Calculated properties

Compound, Space group, System, observed, Theory, Cell volume per atom [Å3/atom]
rhombohedral Li₂BrCl, R3̄m, -, -, PET-MAD-S 1.6+D3(BJ) (machine-learned potential), 18.1
Sr2HfZrO6, P4/mbm, -, -, PET-OMAD-S (machine-learned potential), 13.6
TaMo5N6, C2/m, -, -, LDA, 9.8
rhombohedral SnC₃Si, R3m, -, -, LDA, 11.5
cubic Au₂Pb, Fd3̄m, +2.4% biaxial strain in the (110) plane, unstrained Au2Pb (Fd-3m): volume 20.75 Å³/atom (diffraction), WC, 21.7
Ta3Ru2, P4/mmm, -1% biaxial strain in the (100) plane, -, PBEsol, 15.9
Ni6Si2Ge, P-6, at 5 GPa, -, PBEsol, 10.7
TaNbP2, Pmm2, -, -, LDA, 15.4
rhombohedral Au₆GaAlF₁₂, R3̄m, -, -, PBEsol, 13.9
orthorhombic Ag₅CuSn₂, Pmm2, -1.5% uniaxial strain along [100], -, PBEsol, 17.4
tetragonal HfVO₄, P4̄m2, -, -, PET-OMat-S (machine-learned potential), 10.5
monoclinic Na₆PbWO₈, P2, -, -, PET-OMat-S (machine-learned potential), 13.2
CdBe4S5, R3m, -, -, PBEsol, 16.0
Fe3Pt2Pd3, P-4m2, -, -, PET-OMat-S (machine-learned potential), 14.3
monoclinic HfTi₃VN₅, Cm, +2% biaxial strain in the (100) plane, -, MACE-MPA-0 (machine-learned potential), 10.1
orthorhombic As₂O₅ (arsenic pentoxide), Cmmm, -, As2O5 (P212121): volume 12.07 Å³/atom (diffraction), MACE-MPA-0 (machine-learned potential), 11.6
rhombohedral PbGeSSe, R3m, -, -, vdW-DF-cx, 24.5
GaAlAsSb, P3m1, -, -, MACE-MPA-0 (machine-learned potential), 26.6
Fe7CoPdNi5, P4mm, -0.5% biaxial strain in the (001) plane, -, MACE-MPA-0 (machine-learned potential), 11.8
orthorhombic VTaGe₄, Pmc2₁, -1% uniaxial strain along [001], -, r2SCAN, 16.0
monoclinic V₂PtNiSi₄, Pm, -, -, PET-OMat-S (machine-learned potential), 13.9
monoclinic NbW₂Mo, C2/m, C2/m order with 44% unlike pairs, -, PET-OMAD-S (machine-learned potential), 16.0
orthorhombic VSi, Cmmm, -, -, PBE, 13.0
tetragonal PtCu₃, P4/mmm, -, -, PET-OMat-S (machine-learned potential), 12.8